compound	space group	system	theory	remark	V/N [Å3/atom]	experiment
cubic W4Ta3Mo9	No. 221	+1.6% (110) biaxial strain	PET-OMAD-S (machine-learned potential)	-	16	-
monoclinic ZrPtS4	No. 10	+0.5% [001] uniaxial strain	PET-OMat-S+D3(BJ) (machine-learned potential)	-	20	-
orthorhombic MnAlSi	No. 62	-	HSEsol	-	12	-
hexagonal YbPt3B2	No. 191	-	PET-OMat-S (machine-learned potential)	-	14	-
monoclinic Pb3Ge5Se2Te6	No. 8	-	GGA-PBEsol	-	28	-
tetragonal Ta2MnIr2NiZn2	No. 115	-	GGA-PBEsol	-	14	-
HfPdNi2Si4	Pm	-1.2% uniaxial strain along [001]	GGA-PBEsol	-	14	-
rhombohedral Pt3Mn4	No. 146	-	r²SCAN+rVV10	not the ground state	15	-
RbAlAsH	P63mc	-	DFT-LDA	-	22	-
Ca2In	Cmcm	-	r²SCAN+D3(BJ)	doubtful: the cell's symmetry or starting geometry may have kept it from a lower structure	32	Ca2In (Pnma): volume = 32.53 Å³/atom (diffraction)
monoclinic Li2In2SiS6	No. 9	-	HSE	-	22	volume = 21.87 Å³/atom (296 K, diffraction)
triclinic ZrTi3B2	No. 2	+1.5% (100) biaxial strain	r²SCAN+D3(BJ)-ATM	-	14	-
Cr5Co	Cmmm	-	GGA-PBEsol	doubtful	11	-
orthorhombic Sn5Zn2Se3Te4	No. 44	-	r²SCAN	-	29	-
COS	R3m	at 4 GPa	HSE06+D3	-	17	-
A15 Nb3Ir	-	-1.2% (111) biaxial strain	rMS-RPBEl	-	17	unstrained Nb3Ir (Pm-3n): volume = 16.89 Å³/atom (diffraction)
orthorhombic Cd5MnPt6	No. 71	-	HSE	-	17	-
Na2BePbP2	P3m1	-	DFT-LDA	-	21	-
monoclinic Pb2V3O8	No. 12	-	SevenNet-l3i5 (machine-learned potential)	-	14	-
MoRu2Al6	Fmmm	+0.5% biaxial strain in the (001) plane	SevenNet-l3i5 (machine-learned potential)	-	14	-
monoclinic InGaAlS3	No. 8	-	PET-OMat-S+D3(BJ) (machine-learned potential)	-	23	-
monoclinic NbW2AgAl5	No. 5	-	r²SCAN	-	16	-
trigonal HfSeS	No. 164	-	rev-vdW-DF2	-	23	-
cubic CrAl12	No. 204	-	GGA-PBEsol	-	16	-
tetragonal Nb6MoPd	No. 139	-0.5% (110) biaxial strain	GGA-PBEsol	-	17	-
cubic Ba2LaSbO6	No. 225	-	GGA-PBEsol	-	16	-
Sr4CuAuAs2	P4/mmm	-	GGA-PBEsol	-	26	-
chalcopyrite silver gallium sulfide	No. 122	+1% [100] uniaxial strain	HSE	-	22	unstrained AgGaS2 (I-42d): volume = 21.15 Å³/atom (diffraction)
rhombohedral SrAl2As2	No. 166	-	WC	-	24	-
orthorhombic lead sulfide	No. 38	+1% (001) biaxial strain	GGA-PBEsol	-	29	unstrained PbS (Fm-3m): volume = 25.98 Å³/atom (200 K, diffraction)
rhombohedral RhCu3Al3	No. 160	-	GGA-PBEsol	-	13	-
La3Mg4Y	P4/mmm	-	HSEsol	-	30	-